First-principles data

orthorhombic hafnium tin oxide (HfSnO<sub>4</sub>) (space group #65) by hybrid DFT (HSE06) → calculated energy gap 4.11 eV
orthorhombic Fe<sub>5</sub>Al<sub>6</sub> intermetallic (space group #71) by DFT (r2SCAN) → volume per atom 13.3 A^3/atom
tetragonal Co<sub>3</sub>Ga<sub>2</sub> intermetallic (space group #123), (105)-oriented surface by DFT (r2SCAN) → workfunction 4.71 eV
monoclinic Ti<sub>2</sub>Si<sub>2</sub>O<sub>7</sub> (space group #12) by hybrid DFT (HSE06) → calculated min. direct gap 3.22 eV
K2MgBr4 (space group Cmmm) by r²SCAN+rVV10 → density ρ 2.78 g/cc, energy above the lowest-energy combination of other phases 52 meV atom⁻¹, cohesive energy 3.20 eV per atom
Ca2(O2)F2 (space group C2/m) by AFQMC on cohesion (against r²SCAN+rVV10) → change in cohesive energy on going from DFT to auxiliary-field QMC -0.25 eV per atom
tetragonal TaFePd<sub>6</sub> intermetallic (space group #123) by DFT (r2SCAN) → maximum on-site magnetic moment 3.59 μ_B, saturation magnetic polarisation J<sub>s</sub> 0.00 T, modulus of the electron spin polarization P(E<sub>F</sub>) 0.00 %, energy of the lowest non-ferromagnetic order relative to the ferromagnetic state -42.7 meV per magnetic atom
tetragonal yttrium zirconium nitride (Y<sub>4</sub>ZrN<sub>5</sub>) (space group #87) by DFT (r2SCAN) → net magnetization 0.00 μ_B/atom
NaP5 (space group Pnma) by diffusion Monte Carlo on cohesion (with LDA's fixed nodes) → diffusion Monte Carlo cohesive energy 3.18 eV per atom
HgNO3 (space group P21) by r²SCAN+rVV10 → volume per atom 14.6 A^3/atom [measured: volume = 15.12 Å³/atom (diffraction)]
Mo3Mn3B8 (space group Pmm2) by DFT (r2SCAN) → density ρ 7.00 g/cc, energy above the lowest-energy combination of other phases 98 meV atom⁻¹, cohesive energy 5.81 eV per atom, electronic density of states at the Fermi level N(E<sub>F</sub>) 0.39 per eV per atom
double perovskite Ba<sub>2</sub>MgMoO<sub>6</sub> by r²SCAN, harmonic → lowest Γ-point optical phonon frequency (r2SCAN, negative if imaginary) 122 cm-1, highest zone-centre mode frequency from r²SCAN, neglecting LO–TO splitting 779 cm-1, DFT (r2SCAN) frequency of the lowest-lying period-doubling lattice mode (imaginary taken as negative) 85 cm-1, r2SCAN imaginary soft-mode frequency (most negative value, 0 if none) 0 cm-1, maximum phonon energy ħω_max (r²SCAN) 779 cm-1, mean vibrational frequency from the r²SCAN functional 322 cm-1 [measured: highest zone-centre phonon = 779 cm⁻¹ (powder, Raman)]